Simulation summary

## SrHfAu$_2$Ga$_2$ (P$\bar{6}$m2, No. 187)
DFT (r2SCAN) results
resistivity from phonons at 300 K (in the basal plane): 19.63 μΩ cm
resistivity from phonons at 300 K (along c): 26.93 μΩ cm
electron-phonon coupling constant λ: 0.211
electrons' mean free path at 300 K: 12.50 nm

## ordered In$_{0.2}$Al$_{0.8}$Sb (Imm2, No. 44), +1.5% biaxial strain in the (001) plane
DFT (r2SCAN) results
remark: without LO-TO splitting
highest zone-center phonon frequency: 313 cm-1

## PbCd$_2$SSe$_2$ (P$\bar{3}$m1, No. 164)
DFT (r2SCAN) results
formation energy: -0.66 eV/atom

## tetragonal lanthanum vanadate (I4$_1$/amd, No. 141)
hybrid DFT (HSE06) results
remark: without LO-TO splitting
highest zone-center phonon frequency: 910 cm-1
experiment: LaVO4 (monazite, P21/c): highest zone-centre phonon 881 cm⁻¹ (infrared)

## CsLaSe2O8 (P-3m1)
DFT (r2SCAN) results
static dielectric constant: 6.9

## Al$_3$BN$_2$P$_2$ (P$\bar{4}$m2, No. 115), +1.6% biaxial strain in the (001) plane
HISS results
calculated smallest direct gap: 1.748 eV
energy relative to the unstrained cell: 5.050 meV/atom
mean in-plane stress, positive in tension: 3.914 GPa

## ZrSi$_2$C$_3$ (Imm2, No. 44), -3% uniaxial strain along [010]
DFT (r2SCAN) results
remark: without LO-TO splitting
highest zone-center phonon frequency: 797 cm-1

## BPS4 (I222)
G0W0+BSE results
binding energy of the lowest direct exciton: 0.758 eV
refractive index at 589 nm with excitons: 2.233